First-principles data

| Compound | Space group | Case | Functional | Result | lab value |
|---|---|---|---|---|---|
| As4Te3Se3 | Cm | - | optB86b-vdW | exfoliation energy 24.0 meV/Å² | - |
| hexagonal La2O3 | P-3m1 | interstitial Na | the study of a defect (r2SCAN, against HSE06's band edges, with one trapped carrier's self-interaction removed) | defect's formation energy in mid-gap, under the growth that favours it 0.55 eV; interstitial's formation energy in mid-gap, from its element 0.55 eV | - |
| AlY15Ge16O56 | Cm | - | r²SCAN | volume 11.0 Å³ per atom | - |
| Tl3CO3F | P2_1 | - | r2SCAN+rVV10 | net moment 0.00 μB per atom | - |
| behierite (TaBO4) | - | - | r2SCAN, of the electrons alone, at long wavelengths | birefringence 0.005; refractive index 2.187 | - |
| HoTe3 | Cmcm | - | r2SCAN+D4 | volume 29.8 Å³ per atom | volume 29.07 Å³/atom (300 K, diffraction) |
| CdTc2O8 | P-3m1 | - | rev-vdW-DF2 | energy of formation -1.46 eV per atom | - |
| Gd2Ni2O5 | Ima2 | (010) surface | r2SCAN+U | surface energy 1.05 J/m² | - |
| Pd3CdO4 | Pm-3n | - | r²SCAN | energy of formation -0.76 eV per atom | - |
| Ag2MgGeO4 | Pc | - | r²SCAN | density 5.66 g/cm³; energy above competing phases 41 meV/atom; cohesive energy 4.30 eV/atom | - |
| HfCuKTe3 | P2_1/m | - | r2SCAN+rVV10 | energy of formation -0.90 eV per atom | - |
| LuPt2Cu3 | P6/mmm | - | r2SCAN+rVV10 | bulk modulus 170 GPa | - |